First-principles data

At the r2SCAN meta-GGA level, YMg<sub>3</sub>Al<sub>5</sub>Si<sub>3</sub>N<sub>12</sub> in P1 shows a magnetic moment of 0.00 μB per atom.
According to r2SCAN meta-GGA, TiPtZn2 in F-43m has a formation energy of -0.60 eV per atom.
At the Boltzmann equation in PET-MAD, on a structure that the potential relaxed and DFT didn't level, Au<sub>2</sub>ScInS<sub>4</sub> in C2/m (temperature: 300) shows a share of the lattice thermal conductivity that is tunnelling between modes at 300 K by the Boltzmann equation in a learned potential of 3 %, a share of the heat-carrying phonons' scattering that is by four-phonon collisions at 300 K by the Boltzmann equation in a learned potential of 11 % and a free path beyond which half of the heat is carried at 300 K by the Boltzmann equation in a learned potential of 54.0 nm.
According to r²SCAN+rVV10, Cs2O in P-3m1 has a formation energy of -1.19 eV per atom. In experiments on Cs2O (R-3m), the formation enthalpy is -82.7 kcal/mol, or -1.2 eV/atom (298 K).
At the HSE06 hybrid DFT level, LiF (lithium fluoride) in R3m shows a calculated band gap of 10.00 eV. As measured, LiF (NaCl structure, Fm-3m) has a band gap of 13.6 eV.
According to r2SCAN meta-GGA, MnNiGaGe<sub>2</sub> in P4/nmm has a largest atomic moment of 3.70 μB, a magnetisation of 0.00 T, a size of the spin polarisation at Fermi level of 0.0 % and a lead of parallel spins over the best other order of -43 meV per magnetic atom.
According to r2SCAN meta-GGA, LuAlB<sub>2</sub>O<sub>6</sub> in C2/c (temperature: 300, grain: 20) has a lattice thermal conductivity in its best direction at 300 K by the Boltzmann equation in r2SCAN of 12.16 W/(m K), a mean lattice thermal conductivity with one isotope of each element at 300 K by the Boltzmann equation in r2SCAN of 11.24 W/(m K), a share of the heat-carrying phonons' scattering that is by four-phonon collisions at 300 K by the Boltzmann equation in r2SCAN of 3 % and a free path beyond which half of the heat is carried at 300 K by the Boltzmann equation in r2SCAN of 63.8 nm.
At the PBEsol, fully quasi-harmonic level, Ho<sub>3</sub>In in Pm-3m shows a mean linear thermal expansion at 300 K in the full quasi-harmonic approximation by PBEsol of 13.6 10⁻⁶/K.
According to r2SCAN meta-GGA, K2BaMgPt in P4/nmm has a volume of 46.8 Å³ per atom.
At the r2SCAN meta-GGA level, TiRuTe in F-43m shows a density of 8.08 g/cm³, an energy above competing phases of 41 meV/atom and a cohesive energy of 5.10 eV/atom.
At the r²SCAN+rVV10 level, PbLaYO<sub>2</sub> in C2/m shows a formation energy of -2.83 eV per atom.
At the r2SCAN meta-GGA level, anatase-type stannic oxide in I4<sub>1</sub>/amd shows a volume of 13.6 Å³ per atom. Experimentally, SnO2 (P42/mnm) has a volume of 11.92 Å³/atom (diffraction).
At the r²SCAN+rVV10 level, H<sub>5</sub>O<sub>2</sub>F in C2 shows a density of 1.42 g/cm³, an energy above competing phases of 16 meV/atom and a cohesive energy of 3.52 eV/atom.
According to r2SCAN meta-GGA, Rb<sub>4</sub>Te in R-3m has a least plasma energy over polarisations of 1.38 eV, a share of sunlight that a flat surface absorbs of 63 %, a plasmonic quality −ε1/ε2 at 633 nm of 0.00, a reflectance at 633 nm of 10 %, a contrast of the reflectance between polarisations at 633 nm of 22 points and a ratio of the second-greatest to the greatest of the three principal plasma energies of 1.
According to r2SCAN meta-GGA, CdPt<sub>3</sub>O<sub>6</sub> in Cmmm has a magnetic moment of 0.00 μB per atom.
At the r²SCAN+rVV10 level, ThGeS in P4/nmm shows a volume of 22.4 Å³ per atom. As measured, ThGeS (I4/mmm) has a volume of 22.18 Å³/atom (diffraction).